Zr2RuGe2 (space group P4/mbm), (100) surface, 12.9 Å film | DFT-PBEsol | surface energy σ 2.11 J m⁻²
Hf$_3$S$_5$Te (space group No. 157), nanosheet, N = 4 layers | PET-OMat-S+D3(BJ) (machine-learned potential) | energy of cleavage 0.40 J m⁻²
Fe$_6$InGaB (space group No. 174) | DFT-HSE06 | volume 13.0 Å^3/atom
WPt$_2$(010) slab (space group No. 71), 5.9 Å thick | DFT (LDA) | average DOS within approximately ±0.2 eV of the Fermi level 1.367 states/eV per atom
Ag2Cu (space group P3m1), Pd substituting for Ag (site 6 of 6), 1 in 24 | DFT-PBEsol | substitution energy E$_{sub}$ -0.39 eV
YPdAs(11$\bar{2}$0) slab (space group No. 186), 8.6 Å thick | TASK | conduction band minimum below the vacuum level 2.85 eV
Mg$_7$Y$_3$Ru (space group No. 194), La atom occupying an Y lattice site, 1/12 substitution | DFT-PBEsol | average DOS within approximately ±0.4 eV of the Fermi level 0.663 states/eV per atom
CsKAgSb (space group Ama2), neutral Ag-on-K antisite, 32-atom cell, from the pure elements | MS0 (remark: doubtful: it includes the strain energy of another functional's geometry) | ΔE$_f$ 1.55 eV
Ta$_2$Mo$_5$(0001) slab (space group No. 166), 6.4 Å thick | DFT-PBEsol | surface energy σ 3.35 J m⁻²
L10 FePt | MS1 | average DOS within approximately ±0.4 eV of the Fermi level 0.601 states/eV per atom | spin polarization near the Fermi level -39.56 % | highest spin magnetic moment among all atomic sites 3.121 μB; vs measured: ordered moment 2.8 μB (for Fe, by neutron diffraction, on a bulk sample)
YInBi2, (110) film, about 9 Å thick | MS0 | work function φ 3.79 eV
Sc$_3$Pd$_7$(100) slab (space group No. 12), 21.1 Å thick | DFT-PBEsol | surface energy σ 1.61 J m⁻²
HfTa$_2$MoC$_3$(11$\bar{2}$0) slab (space group No. 160), 4.7 Å thick | DFT-r2SCAN | work function φ 3.76 eV
Ca3Au4Sn (space group R-3m), Pt substituting for Au (14-fold site), 1 in 16 | SCAN+rVV10 | average DOS within approximately ±0.4 eV of the Fermi level 0.374 states/eV per atom
Ba2MgZn3Ga4 (space group C222) | DFT-r2SCAN | average DOS within approximately ±0.4 eV of the Fermi level 0.486 states/eV per atom
BaTiO3 (space group Amm2), Ir substituting for Ti, 1 in 6 | DFT-PBEsol | calculated largest energy gap near the Fermi level 1.247 eV | calculated HOMO-LUMO energy gap ΔE$_{HL}$ 0.000 eV; vs measured: undoped BaTiO3 (perovskite, P4mm): band gap 3.3 eV (approximate)